First-principles data

Calculations on TiMoGeSi3 (C2) with PET-OMat-S (machine-learned potential) yield a heat of formation of -0.44 eV atom⁻¹.
Calculations on V$_3$Hf$_3$C$_5$N (P4/mmm, No. 123) with HSE06 (remark: doubtful) yield a heat of formation of -0.75 eV atom⁻¹.
Calculations on WV$_2$HfO$_{10}$ (P4, No. 75) with mBEEF (remark: doubtful: it includes the strain energy of another functional's geometry) yield a heat of formation of -2.69 eV atom⁻¹.
With r2SCAN, we obtain for ordered Mg$_{0.5}$Cd$_{0.5}$Te (I$\bar{4}$2d, No. 122) a heat of formation of -0.81 eV atom⁻¹.
With HSE06, we obtain for Au$_2$CuY (P4/mmm, No. 123) a heat of formation of -0.39 eV atom⁻¹.
Calculations on ordered Zr$_{0.5}$Ti$_{0.5}$NbN$_2$ (Pmmm, No. 47) with SevenNet-l3i5 (machine-learned potential) yield a heat of formation of -1.32 eV atom⁻¹.
With MACE-MPA-0 (machine-learned potential), we obtain for ZnHf$_4$C$_2$S (P$\bar{6}$m2, No. 187) a heat of formation of -1.00 eV atom⁻¹.
Calculations on Ti2SnSe6 (P-3m1) with r2SCAN+rVV10+SOC yield a heat of formation of -0.99 eV atom⁻¹.
With HSE06, we obtain for LuScTa2O8 (I-4m2) a heat of formation of -3.16 eV atom⁻¹.
With r2SCAN, we obtain for TaGe2 (I4/mcm) a heat of formation of 0.05 eV atom⁻¹.
Calculations on Sn$_2$TiSr$_3$O$_9$ (P$\bar{3}$m1, No. 164) with r2SCAN+D3(BJ)-ATM yield a heat of formation of -2.84 eV atom⁻¹.
With r2SCAN, we obtain for Zn$_2$Pt$_4$HfMg (P4/mmm, No. 123) a heat of formation of -0.86 eV atom⁻¹.
Calculations on ZrTiNSe (P-6m2) with BEEF-vdW yield a heat of formation of -1.36 eV atom⁻¹.
In the lab, MgCN2 (R-3m) shows a formation enthalpy of -60.3 kcal/mol (298 K). With PET-OMat-S (machine-learned potential), we obtain for MgCN2 (P63/mmc) a heat of formation of -0.71 eV atom⁻¹.
With PBEsol, we obtain for PbTi$_{10}$Si (C2/m, No. 12) (remark: doubtful: it relaxed to a cell whose proportions differ from the given one's by over 8%) a heat of formation of -0.17 eV atom⁻¹.
With optB86b-vdW, we obtain for CdRh$_5$ (P4/mmm, No. 123) (remark: doubtful: it includes the strain energy of another functional's geometry) a heat of formation of 0.02 eV atom⁻¹.
Calculations on GaLuB$_2$O$_6$ (R$\bar{3}$, No. 148) with r2SCAN yield a heat of formation of -2.86 eV atom⁻¹.
Calculations on Cu$_4$AuCa (F$\bar{4}$3m, No. 216) with WC yield a heat of formation of -0.22 eV atom⁻¹.
Calculations on AlWSe$_2$S$_2$ (Cmmm, No. 65) with optB88-vdW yield a heat of formation of -0.57 eV atom⁻¹.
With r2SCAN+D3(BJ), we obtain for SnAg$_2$BeTeSe$_3$ (P1, No. 1) a heat of formation of -0.37 eV atom⁻¹.
With r2SCAN, we obtain for Li2AgCl3 (Immm) a heat of formation of -1.50 eV atom⁻¹.
Calculations on Co2MnNiB2 (Fmm2) with AM05 (remark: doubtful: it includes the strain energy of another functional's geometry) yield a heat of formation of -0.35 eV atom⁻¹.
Calculations on Al$_5$Ga$_2$Ag (Fmmm, No. 69) with MS-PBEl (remark: doubtful: it includes the strain energy of another functional's geometry) yield a heat of formation of -0.01 eV atom⁻¹.
Calculations on Ir$_3$RuSc$_4$ (I4/mmm, No. 139) with vdW-DF (remark: doubtful: it includes the strain energy of another functional's geometry) yield a heat of formation of -1.04 eV atom⁻¹.
Calculations on Zn$_2$CuPd (Pmmn, No. 59) with HSE06 yield a heat of formation of -0.41 eV atom⁻¹.
Calculations on Al$_6$AuCa (P4/mmm, No. 123) with LAK yield a heat of formation of -0.27 eV atom⁻¹.
In the lab, HfTiO4 (orthorhombic alpha-PbO2 type, disordered, Pbcn) shows a formation enthalpy of -2034 kJ/mol, or -3.513 eV/atom (powder, 298 K, oxide-melt solution calorimetry with tabulated oxide enthalpies). With MS-PBEl, we obtain for ordered Hf$_{0.5}$Ti$_{0.5}$O$_2$ (I$\bar{4}$m2, No. 119) a heat of formation of -3.27 eV atom⁻¹.
Calculations on Sn$_4$Pt$_2$Pd (Cm, No. 8) with r2SCAN yield a heat of formation of -0.47 eV atom⁻¹.
When GaNi2Mn (Fm-3m) is measured, the formation enthalpy is -119.2 kJ/mol (298 K, direct reaction calorimetry). Calculations on GaNi$_2$Mn (P4/mmm, No. 123) with HSE06 (remark: doubtful: it relaxed to a cell whose proportions differ from the given one's by over 8%) yield a heat of formation of -0.43 eV atom⁻¹.
Calculations on MoV$_2$S$_5$Te (P3m1, No. 156) with HSE06+D3(BJ) (remark: doubtful: it includes the strain energy of another functional's geometry) yield a heat of formation of -0.93 eV atom⁻¹.
With LDA, we obtain for Al$_2$AuPt$_3$Y$_2$ (P3m1, No. 156) a heat of formation of -1.12 eV atom⁻¹.
With HSE06, we obtain for cubic Re3Sn (Pm-3n) a heat of formation of 0.69 eV atom⁻¹.